First-principles data

When ScInTeS5 (P1) is calculated with r²SCAN (remark: without LO-TO splitting), the ω_max(Γ) is 385 cm-1.
We ran TPSS on RuB2-type OsB2 and found that its volume is 9 Å³/atom. Experiment gives it a volume of 9.18 Å³/atom (diffraction).
We ran TPSS on Ru7Pt (Fmm2, #42) and found that its average DOS within approximately ±0.2 eV of the Fermi level is 0.875 states/eV per atom.
When Ca5Ga (P4/mmm, #123) is calculated with GGA-PBEsol, the electron-phonon resistivity at 300 K is 21 μΩ·cm.
We ran N12-SX on FeAuF6 (R-3, #148) ((10-10) plane strained biaxially by -1.6%) and found that its highest spin magnetic moment among all atomic sites is 4.154 μ_B.
When Zn3Si2GeP6 (C2, #5) is calculated with GGA-PBEsol, the CBM effective mass is 0.20 mₑ.
We ran rVV10 on AlSnSe3 (P-31m, #162) and found that its lowest zone-center optical phonon frequency (negative if imaginary) is 26.76 cm-1.
We ran GGA-PBEsol on RuCo2Ag (P3m1, #156) and found that its elastic constant C12 is 178.1 GPa, its elastic constant C13 is 116.6 GPa, its elastic constant C33 is 331.4 GPa, its elastic constant C44 is 56.66 GPa, its highest spin magnetic moment among all atomic sites is 1.730 μ_B and its νH is 0.327.
We ran GGA-PBEsol on TiNbSi2 (Immm) and found that its crystallographic density Dx is 5.503 g/cm3, its mean NN distance is 2.567 Å, its a is 3.537 Å, its lattice parameter b is 4.477 Å, its lattice parameter c is 7.507 Å and its mean distance d_avg of the 12 nearest atoms from the Nb site is 2.785 Å.
When chalcopyrite AgAlSe2 (I-42d) (at 2 GPa) is calculated with r²SCAN, the volumetric strain is -3.103 %.
When SrCaZr2O6 (Imm2) is calculated with MACE-MPA-0 (machine-learned potential) (remark: without LO-TO splitting), the ω_max(Γ) is 742 cm-1.
When ScPd2Zn2 (P-3m1, #164) is calculated with PET-OMAD-S (machine-learned potential), the formation enthalpy is -0.5 eV atom⁻¹.
When Sc2O2Se (P-3m1, #164) is calculated with r²SCAN, the lowest zone-center optical phonon frequency (negative if imaginary) is 149.6 cm-1.
We ran GGA-PBEsol on CaZnIn (I4/mmm, #139) and found that its lowest zone-center optical phonon frequency (negative if imaginary) is 43.61 cm-1.
We ran r²SCAN on CsI2 (C2/m, #12) (+2% biaxial (100) strain at constant perpendicular cell length) and found that its lowest zone-center optical phonon frequency (negative if imaginary) is 12.25 cm-1, its average ε∞ is 3.848 and its directionally averaged long-wavelength refractive index is 1.962.
When LiCd2InTe2Se2 (Fmm2) is calculated with LAK, the calculated energy gap is 1.7 eV.
We ran GGA-PBEsol on SrTiSi2O7 (Cmcm, #63) ([001] axis strained uniaxially by -0.75%) (remark: without LO-TO splitting) and found that its ω_max(Γ) is 1226 cm-1.
We ran GGA-PBEsol on LaScMo10 (I4/mmm, #139) and found that its formation enthalpy is 0.2 eV atom⁻¹.
When B4P3Sb (P3m1, #156) ([1-100] axis strained uniaxially by -0.5%) is calculated with PET-OMat-S (machine-learned potential), the lowest zone-center optical phonon frequency (negative if imaginary) is 83.95 cm-1.
We ran MACE-MPA-0 (machine-learned potential) on TaInO2 (R-3m, #166) and found that its elastic constant C44 is 35.99 GPa, its νH is 0.361, its longitudinal wave velocity of the polycrystalline aggregate is 4.559 km s⁻¹, its aggregate shear-wave velocity VS is 2.127 km s⁻¹ and its Debye temperature derived from elastic moduli is 293.4 K.
When BaRu2S4O2 (C2) (on the lattice of CaRu2S4O2) is calculated with HSE, the average DOS within approximately ±0.2 eV of the Fermi level is 0.109 states/eV per atom.
We ran PBEsol+DMFT on ilmenite LiNbO3 and found that its largest screened d-shell local moment in the paramagnetic phase is 0.049 μ_B and its largest equal-time local magnetic moment of any d shell is 1.366 μ_B.
We ran r²SCAN on geikielite (MgTiO3) ([1-100] axis strained uniaxially by -1.2%) and found that its strain energy is 1.251 meV atom⁻¹ and its σ (uniaxial, tension positive) is -3.269 GPa.
We ran r2SCAN+rVV10 on NaScAg2Cl6 (R3, #146) and found that its volume is 23 Å³/atom.
When Hg3Te2I2 (I213) is calculated with HSE, the calculated minimum vertical band gap is 2.531 eV. In experiments on Hg3Te2I2 (C2/c), the band gap is 1.93 eV.
When Ti5VNiPd (Pmm2, #25) ((100) plane strained biaxially by +1.5%) is calculated with r²SCAN, the a is 4.883 Å, the lattice parameter b is 5.035 Å, the lattice parameter c is 4.963 Å, the crystallographic density Dx is 6.197 g/cm3, the mean NN distance is 2.504 Å and the minimum distance from Ti to its nearest neighbors is 2.412 Å.
When ScPdNi4 (F-43m, #216) ([110] axis strained uniaxially by +1.5%) is calculated with SG4, the average DOS within approximately ±0.2 eV of the Fermi level is 1.170 states/eV per atom, the strain energy is 2.032 meV atom⁻¹ and the σ (uniaxial, tension positive) is 3.334 GPa.
We ran HSE on K4Na2Li2Te3Se (Fmm2) (remark: doubtful: it includes the strain energy of another functional's geometry) and found that its mixing enthalpy with respect to P-4m2 K2NaLiTe2 and P-4m2 K2NaLiSe2 is 7.516 meV atom⁻¹.
When CdB2SiO6 (R-3, #148) is calculated with SCAN+rVV10, the CBM effective mass is 0.57 mₑ.
When IrZnIn2 (P63/mmc, #194) is calculated with GGA-PBEsol, the elastic constant C33 is 230.7 GPa, the elastic constant C44 is 41.36 GPa, the νH is 0.350, the longitudinal wave velocity of the polycrystalline aggregate is 4.092 km s⁻¹, the aggregate shear-wave velocity VS is 1.965 km s⁻¹ and the Debye temperature derived from elastic moduli is 250.3 K.
When SrCa2O3 (P-3m1, #164) is calculated with SOGGA11, the static k value is 23.
When Ga2S2Te (Cc) (-1.5% uniaxial strain along [100]) is calculated with PET-MAD-S 1.6 (machine-learned potential), the volume is 26 Å³/atom.